At the DFT-PBE level, ordered CaBe$_2$As$_{1.5}$P$_{0.5}$ (space group Cm, monoclinic) shows a speed of sound (longitudinal, polycrystalline) of 6.262 km s⁻¹, a transverse sound velocity v$_t$ of the polycrystalline aggregate of 3.744 km s⁻¹ and a Debye temperature (elastic) of 476.7 K.

According to DFT-r2SCAN, SnGe$_2$CSi$_8$ (space group C2, monoclinic) has an energy relative to the composition-weighted average of SnGeSi$_4$ and GeCSi$_4$ in their C2221 forms of 94.75 meV/atom.

At the DFT-HSE06 level, rock salt BaS (space group Fm$\bar{3}$m, cubic) shows a calculated electronic band gap of 3.02 eV. Measurements on BaS (Fm-3m) find a band gap of 3.8 eV (rock salt, indirect).

According to PW91, the L12 Cu$_3$Pt (111) surface (film thickness 4.3 Å) (remark: doubtful: it includes the strain energy of another functional's geometry) has a surface energy of 1.43 J/m^2.

At the DFT-PBEsol level, a neutral Ru-on-Al antisite in RuAl (space group R-3m) (under -1.5% of biaxial strain in the (111) plane, 32-atom cell) shows a N(E) within ~0.4 eV of E$_F$ of 0.794 states/eV per atom.

At the DFT-r2SCAN level, the hcp Lu (11$\bar{2}$0) surface (film thickness 10.4 Å) shows an average nearest-neighbor distance of 3.334 Å, a geometric slab thickness excluding atomic radii of 8.645 Å and a shortest interatomic distance d$_{min}$ of 3.328 Å.

According to DFT-PBE, Li$_{10}$PNCl$_4$ (space group Pm, monoclinic) has a CBM effective mass of 0.44 m₀.

According to DFT-PBEsol, Sc$_3$BiO$_6$ (space group R3, rhombohedral) has an orientationally averaged electronic relative permittivity ε$_r$,∞ of 5.618, a n$_{avg}$ (long-wavelength limit, mean over directions) of 2.370 and a birefringence (n$_e$ − n$_o$) of -0.066.

At the PET-OMAD-S (machine-learned potential) level, Ga substituting for Ir in IrO2 (space group P42/mnm) (1 in 8) shows a substitution energy E$_{sub}$ of -2.41 eV.

At the DFT-PBEsol level, the Ge$_2$Sb$_2$Te$_5$ (010) surface (space group Cm, monoclinic) (film thickness 9.0 Å) shows a work function Φ of 4.66 eV. When Ge2Sb2Te5 (metastable rock salt, Fm-3m) is measured, the work function is 5.1 eV (film, (111) face, laser photoemission).

At the DFT-PBEsol level, a neutral v$_\text{P}$ center in cubic BP (32 atoms per supercell) (remark: doubtful: the moment doesn't fit the electron count, so bands are partly filled on this k-mesh) shows a total spin magnetic moment of the cell of 0.813 μ_B and a maximum site-projected spin moment of 0.031 μ_B.

According to DFT-PBEsol, the Ti$_2$AlN (11$\bar{2}$0) surface (space group P6$_3$/mmc, hexagonal) (film thickness 5.9 Å) has a N(E) within ~0.2 eV of E$_F$ of 0.670 states/eV per atom.

At the RPBE level, the (11-20) surface of CuTaO3 (space group R-3c) (10.3 Å film) shows a VBM depth below vacuum of 5.47 eV.

At the MACE-MPA-0 (machine-learned potential) level, a neutral Pb vacancy in PbCl2 (space group Fm-3m) (24-atom cell, Cl-rich) shows a defect formation enthalpy ΔH$_f$ of 1.09 eV.

At the DFT-PBEsol level, gudmundite (FeSbS) shows an a of 5.974 Å, a cell length b of 5.843 Å, a unit cell dimension c of 5.959 Å, a ρ of 7.261 g cm⁻³, an average nearest-neighbor distance of 2.292 Å and a lattice parameter β (conventional cell) of 112.8 °. Experimentally, it has a = 6.049, b = 5.934, c = 6.051 Å (single crystal, single-crystal X-ray diffraction, on the paper's own axes) and a density of 6.72 g/cm³ (gudmundite, mineral, specific gravity).

According to DFT-PBEsol, a neutral Fe vacancy in rhombohedral BiFeO3 (space group R3c) (40-atom cell) has a calculated maximum bandgap in the neighbourhood of the Fermi energy of 0.304 eV and a calculated gap between the highest occupied and lowest unoccupied levels of 0.304 eV.

According to DFT-PBEsol, the ordered Sn$_{0.5}$Ge$_{0.5}$O$_2$ (001) surface (space group P$\bar{4}$2$_1$m, tetragonal) (film thickness 12.2 Å) has a VBM depth below vacuum of 5.89 eV.

According to DFT-PBE, the (11-20) surface of CsRbH2 (space group R-3m) (8.8 Å film) has a surface energy of 0.20 J/m^2.

At the DFT-PBE level, the (001) surface of MgAg2 (space group Cmcm) (9.5 Å film) (remark: doubtful: it includes the strain energy of another functional's geometry) shows a surface energy of 0.75 J/m^2.

According to AM05, a neutral v$_\text{Se}$ center in rock salt PbSe (32 atoms per supercell) (remark: doubtful: the moment doesn't fit the electron count, so bands are partly filled on this k-mesh) has a total spin magnetic moment of the cell of 0.748 μ_B and a maximum site-projected spin moment of 0.051 μ_B.

According to DFT (LDA), a neutral N$_\text{i}$ center in In$_5$AlN$_6$ (space group P3m1, trigonal) (36 atoms per supercell) (remark: doubtful: the moment doesn't fit the electron count, so bands are partly filled on this k-mesh) has a total spin magnetic moment of the cell of 1.125 μ_B and a maximum site-projected spin moment of 0.485 μ_B.

At the r²SCAN+rVV10 level, a (10$\bar{1}$0) slab of nickeline (NiAs) (space group P6$_3$/mmc, hexagonal) (film thickness 6.3 Å) shows a calculated electronic band gap of 0.00 eV. As measured, bulk NiAs (niccolite, P63/mmc) has a band gap of 0 eV (metallic, no gap).

At the DFT-PBEsol level, a Hf$_\text{Ti}$ center in Zr$_3$Ti$_2$Si$_3$ (space group P6$_3$/mcm, hexagonal) (x_Hf = 12.5%) shows a N(E) within ~0.4 eV of E$_F$ of 0.574 states/eV per atom.

According to vdW-DF2, Ti$_4$Mo$_4$C$_5$ (space group Cm, monoclinic) has a N(E) within ~0.4 eV of E$_F$ of 0.545 states/eV per atom.

At the r²SCAN+SOC level, a neutral v$_\text{Zr}$ center in HfZrTiN$_3$ (space group P3m1, trigonal) (24-atom supercell, referenced to the pure elements) (remark: doubtful: it includes the strain energy of another functional's geometry) shows a defect formation enthalpy ΔH$_f$ of 2.38 eV.

At the DFT-PBE level, a neutral H$_\text{i}$ center in In$_4$GaAlP$_6$ (space group Pm, monoclinic) (24-atom supercell, referenced to the pure elements) (remark: doubtful) shows a defect formation enthalpy ΔH$_f$ of 1.58 eV.

According to PBE0@PBE, Si$_2$CO$_6$ (space group C2, monoclinic) has a calculated maximum bandgap in the neighbourhood of the Fermi energy of 9.292 eV and a calculated gap between the highest occupied and lowest unoccupied levels of 9.292 eV.

According to PET-OMat-S (machine-learned potential), Ti3Sn2Sb2 (space group C2/m) has a mean atomic volume of 23.1 Å3/atom.

At the r²SCAN+D3(BJ) level, F substituting for O (site 5 of 5) in Ba2TiSnO6 (space group Pmm2) (1 in 24) (remark: doubtful: it includes the strain energy of another functional's geometry) shows a substitution energy E$_{sub}$ of -0.30 eV.

At the DFT-PBE level, a neutral Al$_\text{Mg}$ center (next to 4 Al, 2 In and 6 Mg) in ordered MgAl$_{0.5}$In$_{0.5}$ (space group P2/m, monoclinic) (32 atoms per supercell) shows a N(E) within ~0.4 eV of E$_F$ of 0.401 states/eV per atom.

At the DFT-r2SCAN level, a B$_\text{N}$ center in HfNbCN (space group R3m, rhombohedral) (site fraction 1/7) shows an a of 3.194 Å, a unit cell dimension c of 15.74 Å, a mean distance between the dopant and its 6 nearest neighbours of 2.269 Å and an atomic volume change ΔΩ/Ω$_0$ of 1.050 %.

At the r²SCAN+rVV10 level, PbGeSe$_2$ (space group Pmn2$_1$, orthorhombic) shows a mean atomic volume of 26.4 Å3/atom.